Simulation summary

We ran r2SCAN+D4 on C7H4Cl2O in #4 (remark: doubtful) and found that its harmonic mean of the directional hole effective masses is 2.945 m₀.

When InGaSe2 in #84 is calculated with DFT-LDA, the onset energy of strong light absorption (abs. coeff. 10/μm) is 1.436 eV, the optical reflectance for 589 nm light is 31.74 %, the refractive index n (λ = 589 nm) is 3.418, the 589 nm extinction coefficient is 0.715, the refractive index n (λ = 193 nm) is 1.421 and the 193 nm extinction coefficient is 1.898.

When BaCa5O6 in C2/m (+1.5% biaxial strain in the (001) plane) is calculated with rigid-ion Morse (force field), the strain energy per atom is 3.031 meV atom⁻¹ and the mean biaxial stress (tension positive) is 2.173 GPa.

Measurements on C16H10O4S10 (P-1) find a = 8.117, b = 9.283, c = 14.75 Å (single crystal, 110 K, single-crystal X-ray diffraction, on the paper's own axes). We ran r2SCAN+D3(BJ) on C16H10O4S10 in #2 (under 2 GPa) and found that its lattice parameter along the a axis is 7.708 Å, its unit-cell edge length b is 9.016 Å, its c-axis lattice parameter is 14.26 Å, its density is 2.054 g cm⁻³, its mean NN distance is 1.339 Å and its minimum first-shell distance around C is 1.083 Å.

We ran DFT (PBEsol) on MgPb3S2SeTe in #107 (uniaxially strained by -0.8% along [110]) and found that its median optical transition energy is 2.712 eV, its strain energy per atom is 0.325 meV atom⁻¹ and its uniaxial stress σ (positive in tension) is -0.463 GPa.

When PtNb2S6 in #2 (ordered variant in P-1) is calculated with rev-vdW-DF2 (remark: doubtful: the cell's symmetry or starting geometry may have kept it from a lower structure), the enthalpy of formation is -0.9 eV/atom.

We ran rev-vdW-DF2 on ReTe2 in #187 and found that its density of states N(E) averaged over approximately EF ± 0.2 eV is 0.896 states/eV per atom.

In experiments on unstrained AgCNS (Pnnm), the volume is 20.16 Å³/atom (diffraction). We ran DFT (PBEsol) on orthorhombic AgCNS (uniaxially strained by -1% along [001]) and found that its V/N is 19 Å³/atom.

We ran PET-OMat-S (machine-learned potential) on Mn5Pt in #12 and found that its V/N is 13 Å³/atom.

When CoPt2Cu in P4/mmm is calculated with r2SCAN+SOC, the density of states N(E) averaged over approximately EF ± 0.2 eV is 0.681 states/eV per atom, the maximum spin magnetic moment on a single atom is 2.176 μB and the max. abs. orbital moment on a single atom is 0.078 μB.

We ran DFT-LDA on a free-standing 2D crystal of B2NP (in the B2NAs lattice) and found that its ionization energy is 5.7 eV.

Experimentally, NbO2 (P42/mnm) has a density of 5.9 g/cm³ (rutile type) and a = 4.82, c = 2.98 Å (C4 (rutile type)). When rutile NbO2 is calculated with DFT (PBEsol), the density is 5.941 g cm⁻³, the mean NN distance is 2.011 Å, the lattice parameter along the a axis is 4.920 Å, the c-axis lattice parameter is 2.884 Å and the mean Nb-site bond distance (CN = 6) is 2.042 Å.

We ran PET-OMat-S (machine-learned potential) on Sn4Ge2S3Te3 in #156 (remark: without LO-TO splitting) and found that its highest Γ-point phonon frequency is 218 cm⁻¹.

When SrNiS2O in #63 is calculated with HSE06 hybrid DFT, the calculated band-gap energy is 0.0 eV.

We ran HSE06+D3(BJ) on VZrPt2S8 in #156 (under 0.5 GPa) and found that its magnetic moment per atom is 0.1 Bohr magnetons per atom.

When PoBiBr in #156 is calculated with LDA (VWN), the calculated minimum direct band gap is 0.622 eV.

We ran AM05 on TiNb2PtCu6 in #99 and found that its V/N is 13 Å³/atom.

When Zn2Ga3AlIn2 in #71 is calculated with HSE06 hybrid DFT, the enthalpy of formation is 0.1 eV/atom.

When Mn2CoGe in #123 (+1.5% (001) biaxial strain) is calculated with rVV10, the V/N is 12 Å³/atom.

When MgGeZnSe3 in P3m1 (at 0.5 GPa) is calculated with HSE06 hybrid DFT, the calculated minimum direct band gap is 1.567 eV.

When AgHg2InSe4 in #42 is calculated with r2SCAN meta-GGA, the lattice parameter along the a axis is 8.730 Å, the unit-cell edge length b is 8.733 Å, the c-axis lattice parameter is 12.12 Å, the density is 6.756 g cm⁻³ and the mean NN distance is 2.635 Å.

When ScAuS2 in #166 is calculated with HISS, the calculated band-gap energy is 2.4 eV.

When Sc2Ru4GaSn in #123 is calculated with PET-MAD-S 1.6 (machine-learned potential), the lowest zone-center optical phonon frequency (negative if imaginary) is 106.2 cm⁻¹.

We ran r2SCAN meta-GGA on LuVPO in #51 (under biaxial strain of +2% in the (100) plane, other dimensions fixed) and found that its magnetic moment per atom is 0.0 Bohr magnetons per atom.